DFT results

formula & symmetry & system & method & remark & computed band gap [eV] & experiment \\
\hline
ordered Cs0.25Rb0.75H & Pm-3m, No. 221 & - & optB88-vdW & - & 2.5 & - \\
corundum-type diindium trioxide & - & - & revPBE & - & 1.3 & optical gap = 3.7 eV (corundum (α)) \\
B3As2Sb & Imm2, No. 44 & - & LDA & - & 0.8 & - \\
fcc metallic silver (111) & - & t_film = 9.6 Å & PBE+D3(BJ) & - & 0.0 & bulk Ag (Fm-3m): band gap = 0 eV (a metal, no gap) \\
delta-gallium monoselenide & P6_3mc, No. 186 & - & r²SCAN+D3(BJ) & - & 1.4 & GaSe (P63mc): band gap = 3.5 eV (film, 1 layer, 77 K, scanning tunnelling spectroscopy) \\
diamond cubic elemental silicon & Fd-3m, No. 227 & - & B3LYP & - & 1.9 & band gap = 1.12 eV (diamond structure) \\
LuIn3 (111) & Pm-3m, No. 221 & t_film = 10.3 Å & PBE+D3 & - & 0.0 & bulk LuIn3 (AuCu3 type, Pm-3m): band gap = 0 eV (a metal, no gap) \\
elemental tantalum (001) & Im-3m, No. 229 & t_film = 11.5 Å & PBEsol & - & 0.0 & bulk Ta (Im-3m): band gap = 0 eV (a metal, no gap) \\
Ge4SSeTe2 & Pm, No. 6 & 2D form, 2-layer-thick film & HSE06@PBE & - & 0.5 & - \\
ordered Ga0.5Al1.5O3 & R3, No. 146 & - & PBE0 & - & 7.5 & Ga0.5Al1.5O3 (alloy, R-3c): band gap = 7.88 eV (film, XPS energy-loss onset) \\
BiNbTe4 (110) & Imma, No. 74 & t_film = 5.7 Å & AM05 & doubtful: the gap is so narrow that the bands may be crossed or inverted & 0.1 & - \\
ordered RuGe0.5Si0.5 & P2_1, No. 4 & - & PBE & doubtful: the gap is so narrow that the bands may be crossed or inverted & 0.1 & RuGe0.5Si0.5 (alloy, P213): band gap = 0.2 eV (electrical transport) \\
ordered AlSe0.5S0.5 & R3m, No. 160 & 2D form, 4-layer-thick film & PBE+D3(BJ) & - & 1.4 & - \\
ordered Sc0.6In0.4N & C2/m, No. 12 & - & LDA & - & 1.1 & - \\
ordered Mg0.5Zn0.5O (11-20) & P3m1, No. 156 & t_film = 9.9 Å & HSE06@PBE & - & 3.8 & Mg0.5Zn0.5O (alloy): band gap = 4.5 eV (film) \\
zinc-blende gallium(III) antimonide (110) & - & t_film = 13.2 Å & PBE & - & 0.4 & bulk GaSb (F-43m): band gap = 0.68 eV (300 K) \\
ordered Ga0.5Al0.5P & - & (11-20) thin film, ≈8-Å-thick layer, film plane {110} in the underlying cubic frame, outermost P exchanged for As & HSE06@PBE & - & 1.7 & - \\
AlBP2 & R3m, No. 160 & - & PBE & - & 0.6 & - \\
CrSe & P63/mmc & (11-20) surface, 3.7 Å film & PBE & not the ground state & 0.0 & - \\
SnBiSbTe4 & R3m, No. 160 & 2D form, 2-layer-thick film & HSE06 & - & 0.7 & - \\
ordered Ga0.5Al0.5N & - & (11-20) thin film, approximately 8 Å thick, with B on the outermost Ga sites & PBEsol & - & 2.1 & - \\
r-boron nitride & - & - & LDA & - & 3.9 & optical gap = 5.95 eV (3-layer polytype, 8 K, micro-photoluminescence) \\
ordered In0.5Al0.5P & Cm, No. 8 & - & HSE06 & - & 2.0 & In0.5Al0.5P (alloy, F-43m): smallest direct gap = 2.61 eV (film, 6e+17 carriers per cm³, p-type cladding layer in laser structure, photoreflectance) \\
3R-molybdenum(IV) selenide & R3m, No. 160 & 2D form, 4-layer-thick film & LDA & - & 0.8 & MoSe2 (R3m): optical gap = 1.54 eV (nanostructure, 1 layer, photoluminescence) \\
ordered Ge0.75Si0.25 (11-20) & P3m1, No. 156 & H-terminated 7.9 Å slab & HSE06 & - & 2.1 & - \\
alpha-molybdic anhydride & Pnma, No. 62 & 2D form, 2-layer-thick film & r²SCAN & - & 1.9 & bulk MoO3 (orthorhombic layered, Pnma): band gap = 3.0 eV \\
ordered K0.5Na0.5I (11-20) & R-3m, No. 166 & t_film = 9.4 Å & HSEsol & - & 4.4 & - \\
RuPt4 & I4/mmm & - & PBEsol & - & 0.0 & - \\
CaCl2 & - & (001) film, about 10 Å thick & HSE06@PBE & - & 6.4 & - \\
Cs4WSeO6 & P3 & - & HSE06 & - & 3.7 & - \\
Hg2ZnTe3 (010) & Imm2, No. 44 & t_film = 6.9 Å & PBE & - & 0.9 & - \\
CdS & P63/mmc & (10-10) surface, 13.2 Å film & PBEsol & - & 0.6 & bulk CdS (wurtzite, P63mc): band gap = 2.5 eV (bulk) \\